Calculated properties

Task: estimate the DFT (PBEsol) result for ZnBeSe2 (I-42d, No. 122).
Answer: static dielectric constant κ 9.1

Q: What does r2SCAN meta-GGA give for Mn3Pb (P63/mmc, No. 194)?
A: The D(E) averaged from about 0.2 eV below to about 0.2 eV above E_F is 0.694 states/eV per atom, the spin polarization around the Fermi energy is -55.27 % and the maximum atom-resolved spin moment is 4.051 Bohr magnetons.

Task: estimate the evGW0@r²SCAN result for Mg2Zn4Se5Te (P3m1, No. 156).
Answer: calculated bandgap 2.18 eV

As measured, MoCo3 (P63/mmc) has a volume of 11.69 Å³/atom (diffraction).
Q: What does LAK give for MoCo3 (Pm-3m, No. 221) (remark: doubtful)?
A: The cell volume per atom is 13.3 A^3/atom.

Task: estimate the SCAN result for MgCd3S4 (P-43m, No. 215) (remark: doubtful: it includes the strain energy of another functional's geometry).
Answer: heat of formation -1.00 eV atom⁻¹

Q: What does SevenNet-l3i5 (machine-learned potential) give for CaRuRhP2 (I-4m2, No. 119)?
A: The lowest zone-center optical phonon frequency (negative if imaginary) is 136.4 cm-1.

Task: estimate the r²SCAN+D3(BJ) result for BaAg3Ga (I4mm, No. 107).
Answer: D(E) averaged from about 0.4 eV below to about 0.4 eV above E_F 0.447 states/eV per atom

Task: estimate the optB88-vdW result for CuO (P3m1, No. 156).
Answer: D(E) averaged from about 0.2 eV below to about 0.2 eV above E_F 1.185 states/eV per atom

Task: estimate the MACE-MPA-0 (machine-learned potential) result for SnSi5 (P3m1, No. 156).
Answer: compression modulus 76 GPa

Q: What does r²SCAN+rVV10 give for Pb3CdSnS5 (R3m) (+1% uniaxial strain along [0001])?
A: The cell volume per atom is 24.6 A^3/atom.

Task: estimate the r2SCAN meta-GGA result for Ca2MnO3 (P-3m1, No. 164).
Answer: net magnetization 0.83 Bohr magnetons per atom

Task: estimate the MACE-MPA-0 (machine-learned potential) result for InAl3SbAs3 (Pm, No. 6).
Answer: Hill-averaged shear modulus G_H 28.95 GPa, VRH Young's modulus 75.29 GPa, VRH Poisson's ratio 0.300, theoretical Vickers hardness (H_v, empirical model) 4.371 GPa, polycrystalline longitudinal elastic wave velocity v_l 4.872 km s⁻¹ and transverse sound velocity v_t of the polycrystalline aggregate 2.602 km s⁻¹